DFT results

formula & space group & case & theory & remark & result & lab value \\
\hline
RhCd & P63/mmc & - & PBEsol & - & density of states within about 0.2 eV of the Fermi energy 0.771 states/eV per atom; average Fermi velocity 4.940 10⁵ m/s; direction-averaged Drude plasma frequency 6.030 eV; ħω_p,ab 3.833 eV; Drude plasma frequency for light polarized along c 8.928 eV; ⟨ρλ⟩ (orientational average) 9.085 10⁻¹⁶ Ω m² & - \\
GaAlO3 & Pmn21 & -0.5% biaxial strain in the (001) plane & PBE & - & average volume per atom 13.7 Å3/atom & - \\
Nb$_{2}$O$_{5}$ & Cmmm, orthorhombic & +0.8% uniaxial strain along [100] & PBEsol & - & longest O–X distance (X = first-shell neighbor) 2.203 Å; mean lateral strain ε$_{lat}$ -0.235 % & - \\
Hf$_{2}$ZrTiN$_{4}$ & P2/m, monoclinic & - & r2SCAN+rVV10 & doubtful: it includes the strain energy of another functional's geometry & E$_{f}$ -2.04 eV/atom & - \\
Li2FeTe2 & P-4m2 & - & HSEsol & not the ground state & maximum local spin moment 3.588 Bohr magnetons & - \\
ordered WS$_{1.25}$Se$_{0.75}$ & Cm, monoclinic & - & PBE & doubtful: it includes the strain energy of another functional's geometry & E$_{f}$ -0.78 eV/atom & - \\
Fe$_{9}$Co$_{7}$ & Pm$\bar{3}$m, cubic & - & PBE & - & average volume per atom 11.5 Å3/atom & - \\
Se & Pmma, orthorhombic & -1.2% biaxial strain in the (100) plane & vdW-DF2 & - & average volume per atom 26.5 Å3/atom & unstrained Se (P21/c): volume = 29.81 Å³/atom (299 K, diffraction) \\